First-principles data

According to r²SCAN+D4, the (10-10) face of MgZn2F6 (magnesium zinc fluoride) [No. 162] (film thickness 4.4 Å) has an ionization potential (IP) of 8.00 eV. According to DFT-PBEsol, Cs2AgAuCl2F4 [No. 69] (remark: doubtful: the gap is so narrow that the bands may be inverted) has a harmonic mean of the directional hole effective masses of 0.245 m0. According to r²SCAN+rVV10, the (11-20) face of CdHg2ZnS4 (cadmium mercury zinc sulfide) [No. 156] (film thickness 6.1 Å) (remark: doubtful: it includes the strain energy of another functional's geometry) has an E_surf of 0.45 J m-2. According to DFT-PBEsol, Ni2V2O7 (nickel vanadium oxide) [No. 15] (remark: not the ground state) has a bulk modulus of 98 GPa. At the r²SCAN+rVV10 level, the (100) face of NaLiTe (sodium lithium telluride) [No. 129] (film thickness 11.2 Å) shows a calculated Eg (direct) of 2.340 eV. At the rMS-RPBEl level, InGa3As4 [Pm] shows a calculated energy gap between occupied and unoccupied states of 0.182 eV. According to r²SCAN+rVV10, Zr2VFe3 [R-3m] (remark: doubtful) has a density of states within about 0.4 eV of the Fermi energy of 0.775 states/eV per atom, a spin polarization near the Fermi level of 19.41 % and a maximum atom-resolved spin moment of 2.397 μB. Measurements on Cd0.2Hg0.8Te (alloy, F-43m) find a highest zone-centre phonon of 153.7 cm⁻¹ (film, 30 K, far-infrared reflectivity). At the SevenNet-l3i5+D3(BJ) (machine-learned potential) level, ordered Cd0.2Hg0.8Te [No. 44] (remark: without LO-TO splitting) shows a highest Γ-point phonon frequency of 146 1/cm. According to DFT (r2SCAN), Si4C [No. 166] has a mean atomic volume of 16.0 Å³ per atom. At the hybrid DFT (HSE06) level, the (100) face of PtTe5 (platinum telluride) [No. 10] (film thickness 15.3 Å) shows a calculated bandgap energy of 0.00 eV. According to hybrid DFT (HSE06), a neutral vacancy on the In sublattice (V_In) (site 2 of 3) in Sc3In5 intermetallic [No. 65] (supercell of 32 atoms) has a density of states within about 0.4 eV of the Fermi energy of 0.490 states/eV per atom. At the DFT (r2SCAN) level, a neutral vacancy on the C sublattice (v_C) (site 2 of 3) in Ti3V2C5 (titanium vanadium carbide) [No. 12] (supercell of 30 atoms) shows a density of states within about 0.4 eV of the Fermi energy of 0.309 states/eV per atom. At the hybrid DFT (HSE06) level, As at the S position (As_S) (next to 3 Mg and 3 Pb) in Mg2Pb3S3Se2 [No. 12] (substituted fraction x = 1/9) (remark: doubtful: it includes the strain energy of another functional's geometry) shows a substitutional energy of 2.09 eV. According to hybrid DFT (HSE06), the (110) face of MnCo5Ga4 intermetallic [No. 123] (film thickness 6.0 Å) has a calculated bandgap energy of 0.00 eV. According to DFT (r2SCAN), the (010) surface of CuGeO3 [P21/c] (6.8 Å film) (remark: doubtful: two programs disagree under PBEsol) has a net spin moment of 0.20 μB/atom. At the vdW-DF-cx level, a neutral Ba vacancy in Ba2Mg17 [R-3m] (38-atom cell, Ba-rich) (remark: doubtful: it includes the strain energy of another functional's geometry) shows a formation energy E_f of 3.24 eV. According to DFT (r2SCAN), ScRhCoSi2 [I-4m2] has a unit-cell edge length a of 3.861 Å and a cell parameter along the c axis of 9.710 Å. At the DFT (r2SCAN) level, RhAsP [No. 4] shows a shortest nearest-neighbor distance of 2.311 Å. According to hybrid DFT (HSE06), the (010) face of Y2ScAlO6 (yttrium scandium aluminum oxide) [No. 14] (film thickness 8.3 Å) has a calculated bandgap energy of 4.85 eV. At the MACE-MPA-0+D3(BJ) (machine-learned potential) level, Br substituting for Se in Sb4S2SeTe3 [P1] (1 in 4) shows a substitutional energy of -0.39 eV. According to MS0, C at the N position (C_N) in Y2SnN (yttrium tin nitride) [No. 194] (substituted fraction x = 1/8) (remark: doubtful: it includes the strain energy of another functional's geometry) has a substitutional energy of 2.32 eV. At the hybrid DFT (HSE06) level, Ag3Cu4 [R3] shows a density of states within about 0.4 eV of the Fermi energy of 0.230 states/eV per atom. According to HSE03, the (11-20) face of Mn2AuC (manganese gold carbide) [No. 166] (film thickness 5.8 Å) has a density of states within about 0.2 eV of the Fermi energy of 0.358 states/eV per atom, a spin polarization near the Fermi level of -0.04 % and a maximum atom-resolved spin moment of 3.452 μB. At the BEEF-vdW level, Nb4W3 intermetallic [No. 69] shows a density of states within about 0.4 eV of the Fermi energy of 0.831 states/eV per atom.